First-principles data

With r2SCAN, we obtain for PbZn₂PSb (P4mm) (pressurized to 2 GPa) an average volume per atom of 24.5 Å3/atom. With PBE, we obtain for MnTe2 (Pa-3) (on the lattice of RuTe2) a mean NN distance of 2.659 Å and an average of the 6 shortest interatomic distances from the Mn site of 2.659 Å. With SevenNet-0 (machine-learned potential), we obtain for Co3NiSi4 (R3) an average volume per atom of 11.0 Å3/atom. With LDA, we obtain for Re3B (Cmcm) an average volume per atom of 12.0 Å3/atom. Measurements on it find a volume of 12.21 Å³/atom (diffraction). Calculations on cubic perovskite barium metaplumbate with AM05 yield an average volume per atom of 16.3 Å3/atom. In experiments on BaPbO3 (C2/m), the volume is 15.47 Å³/atom (diffraction). Calculations on sodium cobalt iron oxide (Na₂CoFeO₄) (P-3m1) with r2SCAN yield a largest atomic spin magnetic moment of 3.993 μ_B. With GFN1-xTB (tight binding), we obtain for Ga₂Al₂SbAs₃ (Cm) (+2.25% (010) biaxial strain, out-of-plane dimension fixed) an energy difference ΔE with respect to the unstrained lattice of 10.14 meV per atom and a mean in-plane stress σ_∥ (positive = tensile) of 2.873 GPa. With GW (G0W0@PBE), we obtain for titanium dioxide (P3₂21) (+1.6% [1-100] uniaxial strain) a calculated band gap E_g of 5.59 eV. Measurements on unstrained TiO2 (phase not stated) find a band gap of 3.0 eV (bulk). Calculations on ScInAl2N4 (P3m1) (at 3 GPa) with HSE03 yield a calculated E_g (direct) of 2.548 eV. With PET-OMat-S (machine-learned potential), we obtain for rock-salt zirconium monoxide an average volume per atom of 12.2 Å3/atom. As measured, it has a volume of 12.33 Å³/atom (diffraction). Calculations on MgHf intermetallic (R-3m) with LDA yield a D(E) averaged from about 0.2 eV below to about 0.2 eV above E_F of 0.563 states/eV per atom and an average v_F of 4.150 10⁵ m/s. Calculations on SnGeSi₂O₈ (Cmm2) with PBEsol yield a cell length a of 6.133 Å, a unit-cell parameter b of 6.273 Å, a c-axis lattice parameter of 5.768 Å, a calculated density of 5.620 g/cm^3, a mean NN distance of 1.816 Å and a shortest center-to-vertex distance in the Si coordination polyhedron of 1.768 Å. With PBEsol, we obtain for GaAl7N8 (Pmm2) (+1.5% uniaxial strain along [001], other dimensions held) an effective mass of electrons of 0.37 m₀. With vdW-DF-cx, we obtain for paraelectric lithium niobate (remark: doubtful: it includes the strain energy of another functional's geometry) an enthalpy of formation of -2.73 eV/atom. Experiment gives LiNbO3 (rhombohedral, R3c) a formation enthalpy of -1342 kJ/mol (powder, 298 K, oxide melt solution calorimetry with thermochemical cycle). With PBE, we obtain for ZrNiGe2 (Pmn21) (+1.5% biaxial strain in the (001) plane) a D(E) averaged from about 0.2 eV below to about 0.2 eV above E_F of 0.429 states/eV per atom, an energy difference ΔE with respect to the unstrained lattice of 4.149 meV per atom and a mean in-plane stress σ_∥ (positive = tensile) of 2.853 GPa. With revPBE, we obtain for Na2ZnGe (Cmcm) an average volume per atom of 24.5 Å3/atom. Experiment gives it a volume of 23.45 Å³/atom (167 K, diffraction).